DFT results

compound	space group	system	functional	average volume per atom [Å3/atom]	observed
tetragonal Al8Se	I4/mmm, #139	-	DFT (r2SCAN)	16.8	-
hexagonal GdZnGa	P63/mmc, #194	-	DFT (r2SCAN)	20.5	-
BiInO4	Cmmm	-	DFT (r2SCAN)	13.4	-
tetragonal Ba2AmTiO6	P4/mmm, #123	-	DFT (r2SCAN)	14.8	-
Tb6DyTe8	Fm-3m	-	r2SCAN+rVV10	30.6	-
rhombohedral Ti5C3As2	R-3m, #166	-	DFT (r2SCAN)	12.6	-
orthorhombic K3In3Bi2	Cmcm, #63	-	DFT (r2SCAN)	38.5	-
monoclinic Ca3Ga2N4	C2/c, #15	-	DFT (r2SCAN)	13.6	-
NaLiTe	Pnma	-	vdW-DF-cx	24.6	volume = 25.07 Å³/atom (diffraction)
L21 Cu2ZrIn	-	-	DFT-PBEsol	15.9	volume = 16.15 Å³/atom (diffraction)
tetragonal LaFeRhGe2	I-4m2, #119	-	DFT (r2SCAN)	18.6	-
trigonal CoAs2O6	P-31m, #162	-	r2SCAN+U	9.9	-
hexagonal HfRuSi	P-62m, #189	-	DFT (r2SCAN)	15.5	-
orthorhombic NaBa2O	Cmme, #67	-	r2SCAN+rVV10	44.4	-
orthorhombic ScHf2Sn	Cmcm, #63	-	DFT (r2SCAN)	21.8	-
monoclinic ordered Zr0.75Ti0.25SnO3	Pm, #6	-	r2SCANh	14.1	-
monoclinic thallium(III) sulfide	Cc, #9	-	DFT (r2SCAN)	28.2	-
trigonal Ga2Al4O9	P-3c1, #165	-	DFT (r2SCAN)	8.9	-
Ag2SiTe2Se	Cmc21	-	DFT (r2SCAN)	28.4	-
orthorhombic Ti3Mo3B4	Amm2, #38	-	DFT (r2SCAN)	11.4	-
tetragonal Hf2Pd3Zn	P4mm, #99	-	DFT (r2SCAN)	16.8	-
orthorhombic Mg3MnTe4	Pmm2, #25	-	DFT (r2SCAN)	33.3	-
rock-salt YTe	Fm-3m	no spin	r2SCAN+rVV10	29.0	YTe (Fm-3m): volume = 28.57 Å³/atom (diffraction)
Y2PtSi	Amm2	-	DFT (r2SCAN)	22.3	-
tetragonal La3ScIn4	P4/mmm, #123	-	DFT (r2SCAN)	28.6	-
Ba8Rh2H	C2/m	-	r2SCAN+rVV10	44.9	-
orthorhombic VAlB4	Immm, #71	-	DFT (r2SCAN)	8.1	-
orthorhombic PNF2	Cmc21, #36	-	optB86b-vdW	13.8	volume = 14.20 Å³/atom (diffraction)
Gd2S3-type scandium oxide	-	non-spin-polarized	DFT (r2SCAN)	10.3	Sc2O3 (Ia-3): volume = 11.80 Å³/atom (diffraction)
NaAlP2S6	P-31c	-	DFT (r2SCAN)	21.9	-
trigonal GeSiTe3	P-31m, #162	-	DFT (r2SCAN)	30.3	-
orthorhombic ZnAlAsSe	Pmn21, #31	-	hybrid DFT (HSE06)	23.0	-